| crystal | space group | system | method | result | measured |
|---|---|---|---|---|---|
| orthorhombic Br$_2$Ca | - | (100) in-plane biaxial strain of -2.4% | B3LYP | calculated smallest direct gap 6.175 eV | - |
| C$_6$HfTa$_5$ | P-3m1 | - | PET-MAD-S 1.6 (machine-learned potential) | formation energy -0.81 eV/atom | - |
| BaSr2Ti2SnO9 | P3m1 | +2% biaxial strain in the (11-20) plane | rSCAN | hole mass (harmonic mean over directions) 1.264 m_e | - |
| cubic Laves phase HfNi$_2$ | - | - | PBEsol | volume 13.2 Å³/atom | volume = 13.72 Å³/atom (diffraction) |
| BiOBr | Pnma | +2.25% biaxial strain in the (001) plane | HSEsol | calculated band gap 3.62 eV | unstrained BiOBr (P4/nmm): band gap = 2.75 eV (indirect) |
| INaSiSr$_2$ | P4mm | +6.75% shear deformation between [100] and [001] | PET-MAD-S 1.6 (machine-learned potential) | energy relative to the unstrained cell 1.609 meV/atom; shear stress 0.116 GPa | - |
| Al$_2$LaO$_6$Y | P4/mmm | - | GW (G0W0@PBE) | calculated smallest direct gap 4.739 eV | - |
| 1T-PtSe$_2$ | P-3m1 | (0001) in-plane biaxial strain of -4.5% | PBE+D3(BJ) | lattice constant a 3.602 Å; lattice constant c 5.188 Å; density 10.06 g/cm³; mean distance to the nearest neighbour 2.496 Å; shortest distance from Se to its first shell of neighbours 2.496 Å; longest distance from Se to its first shell of neighbours 2.496 Å | unstrained PtSe2 (1T bulk, P-3m1): a = 3.727 Å; unstrained PtSe2 (P-3m1): density = 9.53 g/cm³ |